First-principles data

r2SCAN+rVV10 gives C5H6O2N2 (space group Ibam) a V/N of 8.6 A^3/atom. Measurements on C5H6O2N2 (Ibam) find a volume of 9.03 Å³/atom (100 K, diffraction).
r2SCAN+U gives AlMn₂O₈Sc₃ (space group P4₃32) a V/N of 11.7 A^3/atom.
r2SCAN predicts that Ag₂BaHfS₄ (space group I222) has a V/N of 25.3 A^3/atom.
r2SCAN+rVV10 gives Cu₂Ge₃I₁₂Zn₂ (space group P1̄) a V/N of 33.9 A^3/atom.
r2SCAN predicts that CuO₆P₂ (space group C2/c) has a V/N of 12.2 A^3/atom. Experiment gives CuO6P2 (C2/c) a volume of 11.86 Å³/atom (diffraction).
r2SCAN gives BaCa(CO3)2 (space group P321) a V/N of 13.3 A^3/atom. Experiment gives it a volume of 13.41 Å³/atom (diffraction).
r2SCAN+rVV10 gives GaGeNb (space group P3₂12) a V/N of 16.2 A^3/atom.
r2SCAN predicts that RhSbZr (space group Pnma) has a V/N of 19.1 A^3/atom.
r2SCAN predicts that AsGe₂P₃Zn₂ (space group C2) has a V/N of 20.5 A^3/atom.
r2SCAN gives AcP (space group Fm3̄m) a V/N of 31.5 A^3/atom.
r2SCAN+rVV10 predicts that CdIn₂P₄Sn (space group I4̄2m) has a V/N of 25.3 A^3/atom.
r2SCAN+rVV10 predicts that F₈Ga₃K (space group P4/nmm) has a V/N of 13.6 A^3/atom.